CoPdGe2 [P2_1, No. 4], (001) surface, 14.6 Å thin film | LDA | calculated energy gap 0.00 eV
4H-SiC, (10-10) surface, 5.4-Å-thick slab passivated with hydrogen | WC | calculated energy gap 3.07 eV [observed: bulk SiC (4H, P63mc): band gap 3.26 eV (below 5 K)]
GaP | rSCAN | calculated energy gap 1.91 eV [observed: band gap 2.26 eV (300 K)]
dhcp Al, (10-10) surface, 12.4 Å thin film | r²SCAN | calculated energy gap 0.00 eV [observed: bulk Al (Fm-3m): band gap 0 eV (a metal, no gap)]
Mg2ZnO3 [P2_1/m, No. 11] | PBE0@PBE | calculated energy gap 5.68 eV
InSb2Se4Br, sheet | HSE | calculated energy gap 1.72 eV
Ge2Sb2Te5 [Cm, No. 8], (010) surface, 12.2 Å thin film | HSE | calculated energy gap 0.78 eV [observed: bulk Ge2Sb2Te5 (hexagonal): optical gap 0.5 eV (indirect, r = 2, approximate, Tauc plot)]
anatase IrO2 [I4_1/amd, No. 141], (110) surface, 6.8 Å thin film | LDA | calculated energy gap 0.00 eV [observed: bulk IrO2 (rutile, P42/mnm): band gap 0 eV (metallic, no gap)]
B1 AlN | LDA (VWN) | calculated energy gap 4.45 eV [observed: AlN (hexagonal): band gap 6.2 eV (300 K, direct)]
ordered GeS0.25Se0.75 [Pmc2_1, No. 26], sheet, 1L | HSE06@PBE | calculated energy gap 1.67 eV [observed: GeS0.25Se0.75 (alloy, Pnma): band gap 1.27 eV (nanostructure, diffuse reflectance)]
Na4Li2MnCl8 [I4/mmm] | GGA-PBE | calculated energy gap 2.47 eV
ordered Si0.5Sn0.5 [P6_3/mmc, No. 194] | GGA-PBEsol | calculated energy gap 0.00 eV
Y2PtPdBi2 [R3m, No. 160], (11-20) surface, 7.0 Å thin film | GGA-PBEsol | calculated energy gap 0.00 eV
ScGaO3 [C2/m, No. 12], (100) surface, 6.3 Å thin film | LDA | calculated energy gap 3.56 eV
ordered Mg0.25Cd0.75O [Pm, No. 6] | HSE06@PBE | calculated energy gap 1.40 eV
Au3In2Ga4 [P-3m1], (0001) surface, 10.8 Å film | GGA-PBE | calculated energy gap 0.00 eV